Calculated properties

1. Fe2CoMnB4 (space group Pm): PBEsol volume 8 Å³ per atom
2. hcp aluminum: PET-OMAD-S (machine-learned potential) volume 16 Å³ per atom [experiment: Al (Fm-3m): volume 16.60 Å³/atom (diffraction)]
3. AlTaO4 (space group P2/c): SevenNet-0 (machine-learned potential) volume 10 Å³ per atom [experiment: AlTaO4 (C2/m): volume 11.73 Å³/atom (diffraction)]
4. chalcopyrite copper gallium disulfide: PBE volume 19 Å³ per atom [experiment: volume 18.75 Å³/atom (diffraction)]
5. ZrNiSi2 (space group Pmn21, no. 31), -1.5% biaxial strain in the (010) plane: PBE volume 14 Å³ per atom
6. InGaPSb (space group P2221, no. 17): r2SCAN volume 27 Å³ per atom
7. GeBi2Sb2Se7 (space group P3m1, no. 156), +1% biaxial strain in the (0001) plane: LDA volume 26 Å³ per atom
8. SnSiO4 (space group Cmmm, no. 65): CHGNet 0.3.0 (machine-learned potential) volume 10 Å³ per atom
9. TiNiGeSi (space group Pm, no. 6): PET-OMat-S (machine-learned potential) volume 14 Å³ per atom
10. SbVS4 (space group P-6m2, no. 187): rVV10 volume 21 Å³ per atom
11. ZnPbCl6 (space group R-3, no. 148): MACE-MPA-0 (machine-learned potential) volume 26 Å³ per atom
12. SnW2O8 (space group Cmmm): PW91 volume 12 Å³ per atom
13. coesite (silicon dioxide), +2.25% biaxial strain in the (001) plane: PBEsol volume 12 Å³ per atom [experiment: unstrained SiO2 (C2/c): volume 12.71 Å³/atom (diffraction)]
14. MgS2 (space group R-3m, no. 166), started as R-3m: PBE+D3(BJ) volume 21 Å³ per atom
15. Ba2Co2OS2F2 (space group I4/mmm, no. 139): PET-OMat-S (machine-learned potential) volume 18 Å³ per atom
16. HfTa2NbC4 (space group I4/mmm, no. 139): PBEsol volume 11 Å³ per atom
17. Sr2TaHfO6 (space group P4/mmm), at 5 GPa: PBEsol volume 13 Å³ per atom
18. LaRhGe3 (space group I4mm), +1% biaxial strain in the (001) plane: PBE volume 20 Å³ per atom
19. Co2PtNi5 (space group Cmmm, no. 65): MACE-MPA-0 (machine-learned potential) volume 12 Å³ per atom
20. Cd2PI (space group R3m, no. 160): PBEsol volume 31 Å³ per atom
21. NbRh3 (space group Pm-3m): PBE volume 15 Å³ per atom [experiment: volume 14.43 Å³/atom (diffraction)]
22. K2GaBO4 (space group F-43m, no. 216), at 5 GPa: LDA volume 13 Å³ per atom
23. α-cristobalite-like carbon dioxide (space group P41212, no. 92), at 4 GPa: optB86b-vdW volume 7 Å³ per atom [experiment: CO2 (Pa-3) at ambient pressure: volume 14.82 Å³/atom (150 K, diffraction)]
24. Co3NiSi8 (space group Pmmm, no. 47), +2% biaxial strain in the (001) plane: GFN1-xTB (tight binding) volume 14 Å³ per atom
25. TaNiAl2 (space group I-4m2, no. 119), +1% uniaxial strain along [110]: PBE volume 15 Å³ per atom
26. SmOs3Pb2 (space group P6/mmm, no. 191), at 3 GPa: MACE-MPA-0 (machine-learned potential) volume 21 Å³ per atom
27. SnGeSi14 (space group P-42m): GFN1-xTB (tight binding) volume 23 Å³ per atom
28. monoclinic titanium monoxide: r2SCAN volume 11 Å³ per atom [experiment: volume 10.80 Å³/atom (diffraction)]
29. WMoN2 (space group Pmma, no. 51): PET-MAD-S 1.6 (machine-learned potential) (remark: doubtful: the cells may differ in a second way, such as a distortion that only some of them made, so their differences needn't come from the stated change) volume 10 Å³ per atom
30. CdHgSTe (space group R3m), +1.5% biaxial strain in the (0001) plane: Stillinger-Weber (force field) volume 30 Å³ per atom
31. orthorhombic lutetium chromite, +3% biaxial strain in the (001) plane: PET-OMat-S (machine-learned potential) (remark: not the ground state) volume 11 Å³ per atom
32. CuBiC2O6 (space group R-3, no. 148): SevenNet-0 (machine-learned potential) volume 12 Å³ per atom